First-principles data

* GaAl2BN4 (I-42m), +1.6% biaxial strain in the (100) plane, other dimensions held: GGA-PBEsol calculated smallest direct gap 2.945 eV
* rock-salt ScS (Fm-3m), at 7.5 GPa: GGA-PBEsol a-axis length 5.044 angstrom, density 3.987 g cm⁻³, mean nearest-neighbour (NN) spacing 2.522 angstrom, shortest S–X distance (X in the first shell) 2.522 angstrom, longest center-to-vertex distance in the S coordination polyhedron 2.522 angstrom, dilatation ΔV/V -5.794 % [experiment: ScS (Fm-3m) at ambient pressure: density = 3.59 g/cm³ (pycnometry); ScS (NaCl type, Fm-3m) at ambient pressure: a = 5.19 Å (298 K)]
* AlN, -2.25% (0001) biaxial strain, out-of-plane dimension fixed: LDA (remark: doubtful) me* 0.34 mₑ
* L12 YIn₃, +1% (001) biaxial strain: LDA atomic volume 23.3 Å³/atom [experiment: unstrained YIn3 (Pm-3m): volume = 24.33 Å³/atom (diffraction)]
* TaTiCo₆ (#187): GGA-PBEsol room-temperature resistivity 19.0 uOhm cm
* diamond cubic Sn, +2.4% (111) biaxial strain: GGA-PBEsol DOS near EF (about ±0.2 eV) 0.096 states/eV per atom, strain energy 9.487 meV/atom, direction-averaged in-plane stress σip (positive for tension) 1.840 GPa
* β1-Cu₃Al, at p = 10 GPa: GGA-PBE DOS near EF (about ±0.2 eV) 0.265 states/eV per atom, Fermi velocity averaged over the Fermi surface 11.80 10⁵ m/s
* YGa₂ (#191), +2.4% (0001) biaxial strain: GGA-PBEsol minimum optical phonon frequency ω_min at the Γ point (imaginary modes negative) 38.16 cm^-1
* B₆P (#166), +2.4% (0001) biaxial strain: r²SCAN me* 0.36 mₑ
* NbTaAl₂ (#139): GGA-PBEsol (remark: without LO-TO splitting) highest Γ-point phonon frequency 317 cm^-1
* w-BN (P63mc), -1.2% biaxial strain in the (10-10) plane: HSE06@PBE calculated smallest direct gap 9.924 eV [experiment: BN (hexagonal (layered), P63/mmc): smallest direct gap = 6.42 eV (film, 300 K, photocurrent excitation spectroscopy)]
* SrAl₄ (#69): GGA-PBEsol DOS near EF (about ±0.4 eV) 0.297 states/eV per atom, Hill-averaged shear modulus GH 25.95 GPa, VRH Young's modulus 67.59 GPa, Poisson's ratio (Hill) 0.302, longitudinal wave velocity of the polycrystalline aggregate 5.547 km s⁻¹, speed of sound (shear waves, polycrystal) 2.952 km s⁻¹